We ran GGA-PBEsol on neutral interstitial Gd in NaCl-type GdSb (32 atoms per supercell) and found that its density of states within about 0.4 eV of the Fermi level is 0.592 states/eV per atom, its spin polarisation near the Fermi level is -60.99 %, its net spin moment of the cell is 118.5 μB and its largest spin moment on one atom is 6.940 μB.
When a Zn-on-Ga substitution (4-fold site) in inverse spinel MgGa2O4 (Imma) (on 1 of 16 sublattice sites) is calculated with r²SCAN+rVV10, the substitution energy is 3.49 eV.
We ran GGA-PBEsol on a (010)-oriented CoNiGeSi surface (Pmn21) (5.3 Å thin film) and found that its surface energy is 2.32 J/m2.
When a (110)-oriented ordered Sn0.5Ge0.5 surface (F-43m) (10.8 Å slab, dangling bonds saturated with H) is calculated with r²SCAN, the electron affinity is 3.77 eV.
Experimentally, Bi2Se3 (R-3m) has a volume of 28.38 Å³/atom (diffraction). We ran DFT-LDA on rhombohedral Bi2Se3 (R-3m) and found that its volume is 27.2 Å³/atom.
When PdAu (R-3m) is calculated with GGA-PBEsol, the formation energy is -0.06 eV/atom.
When a (11-20) thin film of ZrB2 (≈9 Å thick, Zr → Hf substitution at the outermost Zr sites) is calculated with GGA-PBE, the density of states within about 0.2 eV of the Fermi level is 0.458 states/eV per atom.
When a Mn-on-Ti substitution (site 2 of 3) in Ti3VSi4 (Pmmm) (Mn doping level: 16.7%) is calculated with optB88-vdW, the density of states within about 0.4 eV of the Fermi level is 0.689 states/eV per atom, the spin polarisation near the Fermi level is 5.11 % and the largest spin moment on one atom is 1.802 μB.
When the (100) surface of VRh2Sn (I4/mmm) (6.0 Å film) is calculated with r²SCAN, the work function is 4.39 eV.
In the lab, bulk LiNbO3 (R3c) shows a smallest direct gap of 3.9 eV (single crystal, 298 K, direct transition). When a (0001)-oriented ilmenite-type LiNbO3 surface (R-3) (14.2 Å thin film) is calculated with GGA-PBE, the calculated smallest direct gap is 3.992 eV.
When Ba2PtAuAs2 (Amm2) is calculated with GGA-PBEsol, the lattice constant a is 9.336 Å, the lattice constant b is 4.396 Å, the lattice constant c is 7.586 Å, the density is 8.710 g/cm³, the mean distance to the nearest neighbour is 2.813 Å and the mean distance from Au to its 3 nearest neighbours is 2.533 Å.
We ran PBEsol+D3(BJ) on the neutral O vacancy (site 3 of 4) in ordered Ge0.5Si0.5O2 (P21) (vs. pure elements, 24 atoms/cell) (remark: doubtful: it includes the strain energy of another functional's geometry) and found that its formation energy is 4.98 eV.
We ran DFT-LDA on a (110) thin film of LaCd (around 11 Å in thickness) and found that its density of states within about 0.2 eV of the Fermi level is 1.166 states/eV per atom.
When an O-on-F substitution in Rb2NiF6 (Fm-3m) (O doping level: 16.7%) is calculated with GGA-PBE, the net spin moment of the cell is 1 μB and the largest spin moment on one atom is 0.873 μB.
We ran PW91 on Cs4SnGeI7Cl5 (P1) (remark: doubtful: it includes the strain energy of another functional's geometry) and found that its formation energy is -1.20 eV/atom.
When a (001)-oriented PdNiGe surface (P4/nmm) (6.3 Å thin film) is calculated with GGA-PBEsol, the density of states within about 0.2 eV of the Fermi level is 0.133 states/eV per atom.
Experimentally, the (110) surface of InSb (F-43m) has an ionisation energy of 4.77 eV (single crystal, (110) face, 300 K, p-type, 5e14 cm-3, photoelectric emission). When a (110)-oriented InSb surface (11.7 Å thin film) is calculated with GGA-PBE, the ionization potential is 4.53 eV.
When a (0001)-oriented 4H-Au surface (16.7 Å thin film) is calculated with GGA-PBEsol, the mean distance to the nearest neighbour is 2.868 Å, the distance between the film's outermost nuclei is 14.34 Å and the shortest distance between two atoms is 2.868 Å.
We ran r²SCAN+rVV10 on a sheet of ZnGeCl6 (C2) (2 layers) and found that its ionization potential is 8.01 eV.
We ran GGA-PBEsol on LiTlGe (P63mc) and found that its lattice constant a is 4.492 Å and its lattice constant c is 7.401 Å.
When the (0001) surface of hcp Pb (P63/mmc) (14.9 Å film) is calculated with GGA-PBEsol, the density of states within about 0.2 eV of the Fermi level is 0.665 states/eV per atom.
We ran WC on the (11-20) surface of Al2Ni (P-3m1) (9.7 Å film) (remark: doubtful: it includes the strain energy of another functional's geometry) and found that its surface energy is 1.55 J/m2.
We ran rev-vdW-DF2 on Ge2SeTe (P21/m) and found that its volume is 25.6 Å³/atom.
We ran GGA-PBEsol on W substituting for Al (site 3 of 3) in Al3GaO6 (R3) (1 in 12) and found that its lattice constant a is 4.879 Å, its lattice constant c is 13.20 Å, its mean distance from the doped site to its 6 nearest neighbours is 2.073 Å and its change in volume per atom is 2.588 %.
We ran PBE+D3(BJ) on a two-dimensional (2D) nanosheet of VS2 (P-3m1) (number of layers: 2) and found that its work function is 5.51 eV.
We ran r²SCAN+rVV10 on a (100)-oriented IrNiGaBi surface (Pmn21) (7.8 Å thin film) and found that its density of states within about 0.2 eV of the Fermi level is 0.508 states/eV per atom.
Measurements on TaSe2 (P63/mmc) find a work function of 5.5 eV (film, 4 layers, in-situ ultraviolet photoemission). When a two-dimensional (2D) nanosheet of 1T-TaSe2 (number of layers: 2) is calculated with optB88-vdW, the work function is 4.85 eV.
When a neutral Ti vacancy in TiAs (P63/mmc) (32-atom cell) is calculated with GGA-PBEsol, the density of states within about 0.4 eV of the Fermi level is 0.543 states/eV per atom.
When the neutral Si vacancy (site 5 of 9) in ordered Ge0.5Si4.5C2 (Cm) (42 atoms per supercell) is calculated with DFT-LDA, the density of states within about 0.4 eV of the Fermi level is 0.158 states/eV per atom.
When a Cd-on-As substitution in a sheet of AsI3 (on 1 of 8 sublattice sites) is calculated with GGA-PBEsol (remark: doubtful: the moment doesn't fit the electron count, so bands are partly filled on this k-mesh), the net spin moment of the cell is 0.637 μB and the largest spin moment on one atom is 0.021 μB.
Experimentally, CdS (F-43m) has a band gap of 2.31 eV (zincblende). We ran GGA-PBEsol on zinc-blende CdS and found that its calculated widest gap near the Fermi level is 1.004 eV and its calculated gap between filled and empty levels is 1.004 eV.
When the (11-20) surface of MgCdZnO3 (P3m1) (8.4 Å film) is calculated with HSE06@PBE, the ionization potential is 6.79 eV.